Calculated properties

r²SCAN predicts that NaCuSe in Cmcm (at a pressure of 4 GPa) has a cell volume per atom of 19 Å³ per atom. Experiment gives NaCuSe (P4/nmm) at ambient pressure a volume of 19.11 Å³/atom (diffraction).
GGA-PBEsol gives ordered CaTiSn₀.₅Si₀.₅O₅ in C2 a lowest optical phonon frequency at Γ (imaginary shown as negative) of -124.3 cm⁻¹.
rVV10 gives ordered GaSbSe₀.₅S₀.₅Te₂ in P2/m a formation enthalpy of -0.2 eV/atom.
LDA predicts that AuSn₂ in R3̄m has a cell volume per atom of 24 Å³ per atom. As measured, AuSn2 (Pbca) has a volume of 23.72 Å³/atom (diffraction).
GGA-PBEsol predicts that ordered CuTe₀.₅S₀.₅ in Cmc2₁ (cell parameters taken from Ag₂TeS) has a mean NN distance of 2.352 Å and an average distance from the Cu site to its first coordination shell of 2.696 Å.
HSE predicts that NbNi in P2₁/m (cell parameters taken from MoNi) has a calculated VBM–CBM gap of 0.0 eV.
BEEF-vdW predicts that Sr₂AsCl in R3̄m has a lowest optical phonon frequency at Γ (imaginary shown as negative) of 74.11 cm⁻¹.
GW (G0W0 from HSE06) predicts that NaTlCdS₂ in C2/m has a calculated VBM–CBM gap of 2.3 eV.
vdW-DF2 predicts that Bi₂Sn₃P₆ in R3m (cell parameters taken from Bi₂Sn₃As₆) has a density of states N(E) averaged over approximately EF ± 0.4 eV of 0.303 states/eV per atom.
GGA-PBEsol gives MnAl₂Pd₉ in P3̄m1 (remark: doubtful: the cell and its end members may not have kept one structure) a formation energy referenced to the Pm3̄m phases of MnPd₃ and AlPd₃ of 1.207 meV/atom.
r2SCAN+SOC gives TaWMo₄ in Cmmm ((010)-plane biaxial strain: -3%) a density of states N(E) averaged over approximately EF ± 0.2 eV of 0.445 states/eV per atom, an energy relative to the unstrained structure of 50.81 meV/atom and a half-trace of the in-plane stress tensor (compression negative) of -17.45 GPa.
SevenNet-l3i5 (machine-learned potential) predicts that Ag₂CuSiS₄ in I4̄ (remark: without LO-TO splitting) has a maximum zone-center phonon frequency (no LO-TO splitting) of 450 cm⁻¹.
r²SCAN predicts that YSbO₃ in R3m has a highest Gamma-point phonon wavenumber of the calculated cell of 717.1 cm⁻¹.
LC-ωPBE predicts that BaCN2 in R-3m (-1% biaxial strain in the (0001) plane) has a calculated VBM–CBM gap of 9.3 eV.
r²SCAN predicts that V5Al in Cmmm has an electron-phonon coupling strength λ of 0.789 and an average distance an electron travels between collisions at 300 K of 2.048 nm.
PET-OMat-S+D3(BJ) (machine-learned potential) gives Li2CdGeSe2Te2 in Fmm2 (+1% biaxial strain in the (010) plane) an energy relative to the unstrained structure of 0.951 meV/atom and a half-trace of the in-plane stress tensor (compression negative) of 0.561 GPa.
HSE predicts that lanthanum indate in P6₃/mmc ((0001) in-plane biaxial strain of +2.4%, no out-of-plane cell relaxation) has a mean NN distance of 2.196 Å, a shortest In–neighbor distance in the first coordination shell of 2.083 Å and a longest In–neighbour distance in the first coordination sphere of 2.260 Å.
GGA-PBEsol predicts that Li2ThGeSe2S2 in P2/m has an average electron effective mass of 0.61 m₀.
PET-OMAD-S (machine-learned potential) predicts that Ba2MgSe2Cl2 in I4/mmm has a GH of 15.40 GPa, a polycrystalline Young's modulus (Hill) of 40.47 GPa, a C11 of 68.62 GPa, a C12 of 15.58 GPa, a C13 of 22.88 GPa and a C33 of 67.19 GPa.
AM05 predicts that AgIn₄AlTe₈ in P4̄2m (remark: doubtful: it includes the strain energy of another functional's geometry) has a formation enthalpy of -0.3 eV/atom.
r²SCAN gives InAl₂B₂As₅ in R3m ([112̄0], [0001] shear strain component = +2.25%) (remark: without LO-TO splitting) a maximum zone-center phonon frequency (no LO-TO splitting) of 621 cm⁻¹.
GGA-PBEsol predicts that PtNi7 in Fm-3m (remark: without LO-TO splitting) has a maximum zone-center phonon frequency (no LO-TO splitting) of 309 cm⁻¹.
LAK gives AlGeO3 in P-31m (remark: doubtful: it includes the strain energy of another functional's geometry) a formation enthalpy of -2.5 eV/atom.
HSEsol predicts that TaIr₄Al₅ in P4/mmm has a calculated VBM–CBM gap of 0.0 eV.
GGA-PBEsol predicts that Cu₃Al₂GaS₆ in C2/m has a formation enthalpy of -0.6 eV/atom.
PBEsol+DMFT predicts that VSiO₂ in R3̄m has a largest lasting magnetic moment of any d shell in the paramagnetic regime of 0.793 μ_B, a highest instantaneous on-site magnetic moment of the d electrons of 1.882 μ_B and a mass enhancement m*/m of 1.991.
r²SCAN predicts that ZrZn2Ge in I4/mmm has a mass density of 7.089 g/cm^3, a mean NN distance of 2.681 Å, a lattice constant a of 3.792 Å, a lattice parameter c of 9.600 Å and an avg. NN distance at the Zn site (12 neighbors) of 2.933 Å.
HSE06+D3(BJ) predicts that Sn3S5Se in P31m (+0.75% biaxial strain in the (0001) plane) has a calculated minimum direct energy gap of 2.258 eV, an energy relative to the unstrained structure of 1.260 meV/atom and a half-trace of the in-plane stress tensor (compression negative) of 1.189 GPa.
r²SCAN gives HfPt2Au in P4/mmm a lowest optical phonon frequency at Γ (imaginary shown as negative) of 80.00 cm⁻¹.
HSE gives Ba₃Sc₂ZrS₇O₂ in C2/m a density of states N(E) averaged over approximately EF ± 0.4 eV of 0.282 states/eV per atom.
r²SCAN predicts that BAl₂P₂As in I4̄m2 has a calculated minimum direct energy gap of 1.130 eV.
DD-r2SCANH gives SrCa2Te3 in Immm a calculated VBM–CBM gap of 2.9 eV.